Computed values

MgAg₂SiS₄ (P4̄2m) by DFT-PBEsol (remark: doubtful) -> c-axis lattice thermal conductivity at 300 K 0.985 W/m-K
CdCl₂ (P3̄m1) by r2SCAN+D3(BJ) (remark: doubtful: two programs disagree under rev-vdW-DF2) -> c-axis lattice thermal conductivity at 300 K 0.881 W/m-K
CdAl₂GeN₄ (I4̄2m) by DFT-r2SCAN (remark: doubtful: two programs disagree under PBEsol) -> c-axis lattice thermal conductivity at 300 K 49.16 W/m-K
Al₆PAs₅ (P4̄m2) by DFT-r2SCAN (remark: doubtful: two programs disagree under PBEsol) -> c-axis lattice thermal conductivity at 300 K 40.17 W/m-K
SnGeSe₄ (I4̄) by DFT-r2SCAN (remark: doubtful) -> c-axis lattice thermal conductivity at 300 K 2.780 W/m-K
CsMgAs (P4/nmm) by DFT-PBEsol (remark: doubtful: two programs disagree under PBEsol) -> c-axis lattice thermal conductivity at 300 K 0.718 W/m-K
Mg₃BN₃ (P4/mmm), -2.4% strain applied along the [001] axis by DFT-r2SCAN (remark: doubtful) -> c-axis lattice thermal conductivity at 300 K 9.223 W/m-K
r-BN, P = 3 GPa by rev-vdW-DF2 (remark: doubtful) -> c-axis lattice thermal conductivity at 300 K 20.54 W/m-K [experiment: BN (hexagonal (α-BN), P63/mmc) at ambient pressure: thermal conductivity = 2.9 W/(m K) (along c)]
GaAlAs₂ (P3m1), (0001)-plane biaxial strain: +0.5% by DFT-r2SCAN (remark: doubtful: two programs disagree under PBEsol) -> c-axis lattice thermal conductivity at 300 K 36.14 W/m-K [experiment: unstrained Al0.5Ga0.5As (alloy, F-43m): thermal conductivity = 11 W/(m K) (alloy)]
ferroelectric LiTaO₃ (R3c), +3% strain applied along the [0001] axis by DFT-r2SCAN (remark: doubtful) -> c-axis lattice thermal conductivity at 300 K 7.581 W/m-K [experiment: unstrained LiTaO3 (R3c): thermal conductivity = 4.2 W/(m K) (single crystal)]
MgCN₂ (R3̄m), -3% strain applied along the [112̄0] axis by DFT-PBEsol (remark: doubtful) -> c-axis lattice thermal conductivity at 300 K 28.64 W/m-K
Mg3Hg4S5Se2 (R3m) by DFT-r2SCAN (remark: doubtful) -> c-axis lattice thermal conductivity at 300 K 0.659 W/m-K
Ag2HgSiS4 (I-42m) by DFT-PBEsol (remark: doubtful: two programs disagree under PBEsol) -> c-axis lattice thermal conductivity at 300 K 0.565 W/m-K
AlTe (R3m) by rev-vdW-DF2 (remark: doubtful: two programs disagree under rev-vdW-DF2) -> c-axis lattice thermal conductivity at 300 K 1.644 W/m-K
Mg₂CdO₃ (P3̄m1), (101̄0)-plane biaxial strain: -1.6% by DFT-r2SCAN (remark: doubtful) -> c-axis lattice thermal conductivity at 300 K 9.512 W/m-K
In₂Al₂PAs₃ (R3m) by DFT-r2SCAN (remark: doubtful) -> c-axis lattice thermal conductivity at 300 K 9.587 W/m-K
BeCdGe₂P₄ (I4̄) by DFT-r2SCAN (remark: doubtful) -> c-axis lattice thermal conductivity at 300 K 19.35 W/m-K
Ge₃Si (P3̄m1) by DFT-r2SCAN (remark: doubtful: two programs disagree under PBEsol) -> c-axis lattice thermal conductivity at 300 K 33.00 W/m-K
PbCdSSe (P3m1) by DFT-r2SCAN (remark: doubtful) -> c-axis lattice thermal conductivity at 300 K 1.967 W/m-K
Cd₃Mg₂S₄Te (R3m) by DFT-PBEsol (remark: doubtful) -> c-axis lattice thermal conductivity at 300 K 3.140 W/m-K
InAl₄P₄As (R3m) by DFT-r2SCAN (remark: doubtful: the differences between the cells may be largely numerical noise or rounding) -> c-axis lattice thermal conductivity at 300 K 16.25 W/m-K
AgScTe₂ (P4̄m2) by DFT-r2SCAN (remark: doubtful) -> c-axis lattice thermal conductivity at 300 K 0.770 W/m-K
InAl₄P₂As₃ (R3m) by DFT-r2SCAN (remark: doubtful) -> c-axis lattice thermal conductivity at 300 K 10.43 W/m-K
Ga₅As₂Sb₃ (R3m) by DFT-r2SCAN (remark: doubtful) -> c-axis lattice thermal conductivity at 300 K 15.08 W/m-K
Al4P2AsSb (P3m1) by DFT-PBEsol (remark: doubtful) -> c-axis lattice thermal conductivity at 300 K 15.34 W/m-K
wurtzite GaP (P63mc), +3% biaxial strain in the (11-20) plane by DFT-PBEsol (remark: doubtful: two programs disagree under PBEsol) -> c-axis lattice thermal conductivity at 300 K 66.26 W/m-K [experiment: unstrained GaP (F-43m): thermal conductivity = 100 W/(m K) (300 K)]
GaAl₄P₅ (R3m) by DFT-PBEsol (remark: doubtful) -> c-axis lattice thermal conductivity at 300 K 26.00 W/m-K
PtSO₄ (I4̄) by DFT-r2SCAN (remark: doubtful: two programs disagree under PBEsol) -> c-axis lattice thermal conductivity at 300 K 6.394 W/m-K
NaBiTe₂ (R3m) by DFT-PBEsol (remark: doubtful: two programs disagree under PBEsol) -> c-axis lattice thermal conductivity at 300 K 0.753 W/m-K [experiment: NaBiTe2 (alloy, Fm-3m): thermal conductivity = 0.64 W/(m K) (300 K)]
anatase TiO2 (I41/amd) by DFT-r2SCAN (remark: doubtful: two programs disagree under PBEsol) -> c-axis lattice thermal conductivity at 300 K 8.513 W/m-K [experiment: TiO2 (I41/amd): thermal conductivity = 4.3 W/(m K) (film, 345 nm, along c, 295 K, time-domain thermoreflectance)]
GaAl₂N₃ (I4/mmm), P = 5 GPa by DFT-PBEsol (remark: doubtful) -> c-axis lattice thermal conductivity at 300 K 24.33 W/m-K
Al₄P₃Sb (R3m) by DFT-r2SCAN (remark: doubtful) -> c-axis lattice thermal conductivity at 300 K 14.33 W/m-K